Within PET-OMat-S (machine-learned potential), Co5 Rh4 (I4/mmm, No. 139) is found to have a V/N of 12 Å3/atom.
Co1 Cu3 Ni4 (Cmm2, No. 35) was studied in PET-OMat-S (machine-learned potential), where its min. optical phonon freq. at Γ (imag. as negative) equals 124.8 cm^-1.
Within r2SCAN, MgIr2Sn2 (P-3m1) is found to have a ΔEf of -0.3 eV/atom.
F1 Nb2 O7 Sb1 (Cmmm, No. 65) (-3% biaxial strain in the (001) plane) was studied in SevenNet-l3i5 (machine-learned potential), where its elastic strain energy equals 41.87 meV per atom and its mean in-plane normal stress in the tension-positive convention equals -19.60 GPa.
When S2 Sn1 (CdI2 type (C6), P-3m1) is measured, the smallest direct gap is 2.88 eV (direct transition, optical absorption). S2 Sn1 (Fd-3m, No. 227) was studied in TASK, where its theoretical smallest direct gap equals 2.128 eV.
Au1 Ti1 Zn2 (P4/mmm, No. 123) was studied in r2SCAN, where its avg. NN distance rNN equals 2.772 Å, its cell parameter a equals 3.920 Å, its lattice parameter c equals 4.053 Å and its average distance from the Zn site to its 12 nearest neighbors equals 2.803 Å.
Within rev-vdW-DF2, Ba2 Br6 Cd1 (P-31m, No. 162) is found to have a ΔEf of -1.9 eV/atom.
Mg4PdZn2 (R-3m) (on the lattice of Mg4PdAu2) was studied in r²SCAN+SOC, where its electronic density of states near the Fermi level (within about 0.2 eV) equals 0.299 states/eV per atom.
Within PBEsol, Fe1 Ir3 (I4/mmm, No. 139) is found to have a bulk modulus of 297 GPa.
Ga1 N3 Sc1 Y1 (Imm2, No. 44) (at 10 GPa) was studied in r2SCAN, where its first-shell Ga bond distance (max.) equals 2.306 Å and its ΔV/V0 equals -4.631 %.
Experiment gives S2 Ta1 (Fmm2) at ambient pressure a volume of 35.06 Å³/atom (diffraction). Within rev-vdW-DF2, S2 Ta1 (R-3m, No. 166) (at 2 GPa) is found to have a V/N of 19 Å3/atom.
Within PET-OMat-S (machine-learned potential), Al4 As5 Ga2 P1 (P3m1, No. 156) (remark: without LO-TO splitting) is found to have a highest Γ-point phonon frequency of 390 cm^-1.
In experiments on S1 Sn1 (Pnma), the band gap is 1.07 eV. S1 Sn1 (Amm2, No. 38) was studied in LDA, where its theoretical band-gap energy equals 0.0 eV.
InGa3Al4Sb8 (R3m) was studied in r2SCAN, where its reciprocal of the direction-averaged inverse hole effective mass equals 0.176 m_0.
Within PET-OMat-S (machine-learned potential), Ti5Ru3 (P4/mmm) (+2.4% biaxial strain in the (100) plane) is found to have an elastic strain energy of 17.92 meV per atom and a mean in-plane normal stress in the tension-positive convention of 7.643 GPa.
Within PET-MAD-S 1.6 (machine-learned potential), Be1 Mg1 Se5 Zn3 (Imm2, No. 44) is found to have a V/N of 22 Å3/atom.
O5 Ta2 (C2/m, No. 12) (-2.25% biaxial strain in the (010) plane, other dimensions held) was studied in PBEsol, where its reciprocal of the direction-averaged inverse hole effective mass equals 1.231 m_0, its elastic strain energy equals 13.92 meV per atom and its mean in-plane normal stress in the tension-positive convention equals -5.438 GPa.
HgSiCl6 (R-3) was studied in r2SCAN, where its V/N equals 23 Å3/atom.
Cd4SnS3Se2 (I4/mmm) (at 1 GPa) was studied in PBEsol, where its electronic density of states near the Fermi level (within about 0.2 eV) equals 0.135 states/eV per atom.
Experiment gives Ca3 O6 W1 (P21/c) at ambient pressure a volume of 12.91 Å³/atom (diffraction). Ca3 O6 W1 (Fm-3m, No. 225) (at 3 GPa) was studied in r2SCAN, where its V/N equals 13 Å3/atom.
Pd5Bi (Cmme) (+0.75% uniaxial strain along [100]) was studied in PBEsol, where its V/N equals 16 Å3/atom.
Bi1 Nb1 O6 Sn2 (R3, No. 146) was studied in HSE06 (remark: doubtful: it includes the strain energy of another functional's geometry), where its ΔEf equals -1.7 eV/atom.
C1 Se2 (Pa-3, No. 205) (at 4 GPa) was studied in HSE06 (remark: doubtful: it includes the strain energy of another functional's geometry), where its H − H(P42/mnm) equals -16.13 meV per atom.
N8 Sc3 Ti5 (R-3m, No. 166) (-1% uniaxial strain along [1-100]) was studied in r2SCAN, where its strain averaged over the two transverse directions equals 0.213 %.
Within r2SCAN, Os2Sb2TeS (P-1) (-2.4% uniaxial strain along [010]) is found to have a me* of 0.52 m_0.
Cu7 Pt5 (Cm, No. 8) (+1.5% biaxial strain in the (001) plane) was studied in PBEsol, where its theoretical band-gap energy equals 0.0 eV.
Cu1 In1 Pd2 (P4/mmm, No. 123) was studied in r2SCAN, where its C13 equals 132.0 GPa, its C33 equals 197.3 GPa, its C44 equals 78.35 GPa, its νH equals 0.334, its longitudinal wave velocity of the polycrystalline aggregate equals 4.634 km/s and its vt (polycrystal) equals 2.314 km/s.
In4AlAsSb4 (R3m) was studied in PBEsol, where its V/N equals 32 Å3/atom.
Within r2SCAN, Os2 Sc1 (Fd-3m, No. 227) is found to have an electronic density of states near the Fermi level (within about 0.2 eV) of 0.933 states/eV per atom, a Voigt–Reuss–Hill shear modulus of 37.86 GPa, a Young's modulus E in the Hill approximation of 108.1 GPa, a C11 of 262.0 GPa, a C12 of 241.8 GPa and a C44 of 83.81 GPa.
Within r2SCAN, Bi1 Pt1 (P63/mmc, No. 194) (on the lattice of PtSb) is found to have an electronic density of states near the Fermi level (within about 0.2 eV) of 0.426 states/eV per atom, a Voigt–Reuss–Hill shear modulus of 36.29 GPa, a Young's modulus E in the Hill approximation of 102.3 GPa, a C11 of 219.1 GPa, a C12 of 181.5 GPa and a C13 of 153.5 GPa.
Within r2SCAN, Cs2 H5 In1 (P4/mmm, No. 123) (+2% uniaxial strain along [110]) is found to have a V/N of 22 Å3/atom.
In experiments on unstrained TeO2 (Pbca), the optical gap is 3.7 eV (optical absorption). Within DD-r²SCANH, β-TeO2 (Pbca) (+0.8% uniaxial strain along [001]) is found to have a theoretical band-gap energy of 4.1 eV.